| compound | symmetry | system | experimental value | theory | remark | result |
|---|---|---|---|---|---|---|
| Eu4PdPt | C2/m, no. 12 | - | - | hybrid DFT (HSE06) | - | formation energy per atom -0.61 eV atom⁻¹ |
| AgAlMg | Cmcm, no. 63 | - | - | DFT (LDA) | - | average DOS within approximately ±0.2 eV of the Fermi level 0.294 states/eV per atom |
| Cs2Al2P2S | C2/m | - | - | DFT-PBEsol | - | hole effective mass (harmonic mean over directions) 0.612 m0; VRH shear modulus G 20.29 GPa; Hill-averaged Young's modulus 49.91 GPa; VRH Poisson's ratio 0.230; polycrystalline longitudinal sound velocity 3.999 km/s |
| AuPt3 | Cmmm, no. 65 | - | - | hybrid DFT (HSE06) | - | average DOS within approximately ±0.2 eV of the Fermi level 0.749 states/eV per atom |
| MoNb5 | Cmmm, no. 65 | -2.4% uniaxial strain parallel to [010] | - | hybrid DFT (HSE06) | - | volume 17.3 A^3/atom |
| BaGa2Pd2Sr | P-3m1, no. 164 | - | - | hybrid DFT (HSE06) | without LO-TO splitting | highest Γ-point phonon frequency 176 cm^-1 |
| F6LiSb | Fm-3m, no. 225 | - | - | DFT (r2SCAN) | - | formation energy per atom -2.73 eV atom⁻¹ |
| SrPdF6 | R-3 | - | - | DFT (r2SCAN) | - | cell length a 5.282 Å; c lattice constant 15.10 Å; density ρ 4.206 g/cm3; mean nearest-neighbor separation 1.980 Å |
| CsNaIn2Br4 | P2/m | - | - | DFT (r2SCAN) | - | volume 37.7 A^3/atom |
| AlCu | P6/mmm | -2.4% uniaxial strain along [1-100] | unstrained AlCu (C2/m): volume 14.03 Å³/atom (diffraction) | EAM (force field) | - | volume 14.7 A^3/atom |
| AlBN2 | Pmn21, no. 31 | +3% (100) biaxial strain, out-of-plane dimension fixed | - | HSE06+BSE | - | EB of the lowest-lying direct exciton 0.371 eV; refractive index at 589 nm including excitonic effects 2.252 |
| ordered Ba0.8Ca0.2Te | R-3m, no. 166 | - | - | DFT-PBEsol | without LO-TO splitting | highest Γ-point phonon frequency 185 cm^-1 |
| Al2BrClTe2 | Cm, no. 8 | - | - | PBEsol+D3(BJ)-ATM | without LO-TO splitting | highest Γ-point phonon frequency 508 cm^-1 |
| CuIr | P4/nmm, no. 129 | with the lattice vectors of AgCu | - | r²SCAN+SOC | - | average DOS within approximately ±0.2 eV of the Fermi level 0.741 states/eV per atom; Fermi-surface average of vF 2.836 10⁵ m/s |
| LiPSn | P63mc, no. 186 | - | - | PET-OMAD-S (machine-learned potential) | doubtful: it relaxed to a cell whose proportions differ from the given one's by over 8% | formation energy per atom -0.18 eV atom⁻¹ |
| P2S3 | Pnma | - | - | rVV10 | - | volume 21.1 A^3/atom |
| Ba3I2Pt2Sr | Pm, no. 6 | - | - | DFT (r2SCAN) | - | transverse acoustic velocity vT in polycrystalline form 1.340 km/s; θD from the mean sound velocity 134.8 K |
| Li3PSe4 | Pmn21, no. 31 | under 3 GPa | - | DFT (r2SCAN) | without LO-TO splitting | highest Γ-point phonon frequency 467 cm^-1 |
| MgGe4Se5 | C2/m | - | - | SevenNet-l3i5 (machine-learned potential) | - | formation energy per atom -0.40 eV atom⁻¹ |
| Cd3Sb2 | P-3m1, no. 164 | - | - | DFT-PBEsol | - | volume 26.3 A^3/atom |
| FGaS | P3m1, no. 156 | - | - | HSE06+BSE | - | refractive index at 589 nm including excitonic effects 2.217 |
| AlRuTi | P-62m, no. 189 | - | - | DFT (r2SCAN) | - | formation energy per atom -0.61 eV atom⁻¹ |
| Ar | Pm-3n, no. 223 | under 6 GPa | - | vdW-DF2 | doubtful: the pseudopotential, basis or grid may have caused an error | wavenumber of the lowest-lying optical phonon at the Brillouin zone centre (negative if imaginary) -38.91 cm^-1 |
| CsCl-type InLa | - | - | - | DFT (r2SCAN) | - | average DOS within approximately ±0.2 eV of the Fermi level 0.462 states/eV per atom; Fermi-surface average of vF 4.194 10⁵ m/s; VRH shear modulus G 22.35 GPa; Hill-averaged Young's modulus 58.49 GPa; C11 63.17 GPa; C12 44.88 GPa |